Formula, Space group, Case, Method, Remark, Result, lab value
CGeSi8Sn2, "Cm, No. 8", -, PET-OMat-S (machine-learned potential), -, "Hill-averaged shear modulus GH 39.36 GPa; Hill-averaged Young's modulus 98.86 GPa; ω_max(Γ) of the simulation cell 580.6 cm-1; SnGeSi4–SnCSi4 mixing energy (Cm endmembers as reference) 29.75 meV/atom; isotropic Poisson ratio (VRH) 0.256; theoretical Vickers hardness (Hv, empirical model) 5.943 GPa", -
MgN2Zr, "R-3m, No. 166", -, PBE, -, volume 11.6 Å^3/atom, -
Mo3Ti2(100) surface, "C2/m, No. 12", t_film = 12.7 Å, PBEsol, -, electronic density of states near the Fermi level (within about 0.2 eV) 1.154 states/eV per atom, -
epsilon-Ag3Sn(100) surface, -, t_film = 7.1 Å, PBE+D3, doubtful: it includes the strain energy of another functional's geometry, surface energy per unit area 1.08 J/m2, -
AuCuNi4Sn2, "R-3m, No. 166", "Cd_Sn, on 1 of 8 sublattice sites", LDA, -, electronic density of states near the Fermi level (within about 0.4 eV) 0.586 states/eV per atom, -
Fe2NNiO(110) surface, "I4mm, No. 107", t_film = 4.0 Å, LDA, -, electronic density of states near the Fermi level (within about 0.2 eV) 0.907 states/eV per atom; degree of spin polarisation around EF -58.27 %; maximum site-projected spin moment 3.320 μB, -
Ge3O8Si, "C2, No. 5", -, HSE06@PBE, -, calculated largest energy gap near the Fermi level 5.765 eV; calculated highest occupied to lowest unoccupied eigenvalue gap 5.765 eV, -
CNb2S MAX phase, "P6_3/mmc, No. 194", "neutral C_S, 32-atom supercell", PBEsol, -, mean outward relaxation of the nearest neighbours around the defect -0.182 angstrom; largest displacement of a host atom 0.182 angstrom, -
Bi3SbSe3Te3, "Pm, No. 6", "atomically thin sheet, 2L", PBE+D3(BJ), doubtful, valence band maximum below the vacuum level 5.49 eV, -
rock-salt PbSe, -, -, LDA, -, volume 27.1 Å^3/atom, volume 28.71 Å³/atom (diffraction)
C4Hf3Ti(110) surface, "P4/mmm, No. 123", t_film = 9.1 Å, PET-MAD-S 1.6 (machine-learned potential), -, surface energy per unit area 1.81 J/m2, -
GeSi2C2Sn, P3m1, "B substituting for C (site 4 of 4), 1 in 12", PBE, -, electronic density of states near the Fermi level (within about 0.4 eV) 0.068 states/eV per atom, -